Calculated properties

Formula & Symmetry & Case & Method & Remark & Calculated bandgap [eV] & experimental value \\
\hline
Ge3SeTe2 & Pmmn & +2% biaxial strain in the (100) plane, other dimensions held & HSE06 & - & 0.61 & - \\
WAs & Cmcm & +1.5% biaxial strain in the (001) plane & HSE06 & - & 0.00 & - \\
MoV$_{3}$Ti$_{2}$ & No. 166 & - & HSEsol & - & 0.00 & - \\
TiSn$_{2}$O$_{4}$ & No. 135 & under biaxial strain of +3% in the (001) plane & PBE0 & - & 2.85 & TiSn2O4 (P42/mbc): optical gap = 1.5 eV (roughly, the onset of the photovoltage, at an unstated temperature, by surface photovoltage spectroscopy, on a powder) \\
Al$_{2}$Mg$_{3}$Co$_{6}$Si & No. 71 & - & HSE06 & - & 0.00 & - \\
HfZr2Se6 & P-31c & - & HSE06+D3 & - & 1.05 & - \\
C$_{10}$HgMn$_{2}$O$_{10}$ & No. 2 & at a pressure of 3 GPa & optPBE-vdW & - & 2.74 & - \\
GaSnAgF$_{6}$ & No. 143 & - & HSE06 & - & 5.04 & - \\
ZnYbSbF & No. 129 & - & LDA & doubtful: the gap is so narrow that the bands may be crossed or inverted & 0.04 & - \\
C$_{4}$H$_{12}$Cl$_{2}$CoN$_{20}$ & No. 104 & at a pressure of 4 GPa & HSE06 & - & 4.19 & - \\
Cu$_{2}$Cd$_{2}$PAs & No. 187 & - & r2SCAN & - & 0.00 & - \\
C$_{10}$H$_{10}$Br$_{4}$N$_{2}$Pt & No. 12 & applied [001]–[010] shear of +1.5% & r2SCAN+D3(BJ) & - & 0.86 & - \\
Pt$_{6}$Sr$_{2}$Si & No. 12 & [100] axis strained uniaxially by -1.5% & r2SCAN & - & 0.00 & - \\
Al$_{4}$Au$_{3}$La$_{2}$Ge & No. 115 & -3% strain along the [100] axis, no transverse cell relaxation & HSE06 & - & 0.00 & - \\
MoVS$_{2}$Te$_{2}$ & No. 160 & - & HSE06+D3(BJ) & - & 0.00 & - \\
Bi$_{2}$STe$_{2}$ & No. 10 & - & HSE06+D3(BJ) & - & 0.92 & Bi2STe2 (R-3m): band gap = 0.22 eV (polycrystal, from the Seebeck coefficient against temperature) \\